crystal  space group  system  functional  average volume per atom [A^3/atom]  measured
RbVNiO6  Imma  -  DFT-LDA  12.1  -
TaMo5N6  C2/m  +1% biaxial strain in the (001) plane  DFT-LDA  9.9  -
zinc-blende AlP  F-43m  -  SevenNet-l3i5 (machine-learned potential)  20.8  -
TaW$_3$S$_8$  P-6m2, no. 187  -  GFN1-xTB (tight binding)  17.0  -
W$_3$Mo  Cmmm, no. 65  -  GGA-PBEsol  15.6  -
Y$_2$Ge$_2$Te$_5$  P-3m1, no. 164  -  DFT-LDA  29.3  -
lanthanum zinc titanate  P4/mmm, no. 123  -  PET-OMat-S (machine-learned potential)  12.5  La2ZnTiO6 (P21/c): volume = 12.33 Å³/atom (diffraction)
galena (lead monosulfide)  -  -  DFT-LDA  24.5  volume = 26.06 Å³/atom (250 K, diffraction)
TiCo6Ge6  P6/mmm  +1% biaxial strain in the (11-20) plane  MACE-MPA-0 (machine-learned potential)  13.3  -
ScTaCO  P-6m2, no. 187  -  MACE-MPA-0 (machine-learned potential)  11.3  -
CaMgF$_4$  Cmmm, no. 65  +3.6% uniaxial deformation along [100]  GGA-PBEsol  13.5  -
Ag3Cu2Cl5  C2/m  -  GGA-PBEsol  21.2  -
cubic BaTiO3  Pm-3m  +3% biaxial strain in the (001) plane  PBEsol+U  13.4  unstrained BaTiO3 (Pm-3m): volume = 13.14 Å³/atom (298 K, diffraction)
elemental selenium  Pm-3m, no. 221  +3.6% equibiaxial strain in (001)  PBE+SOC  24.9  unstrained Se (P21/c): volume = 29.81 Å³/atom (299 K, diffraction)
Cd5SSe2Te2  R3m  -  PET-OMat-S (machine-learned potential)  31.6  -
MgZnSi2O6  C2/c  -  GGA-PBEsol  14.1  -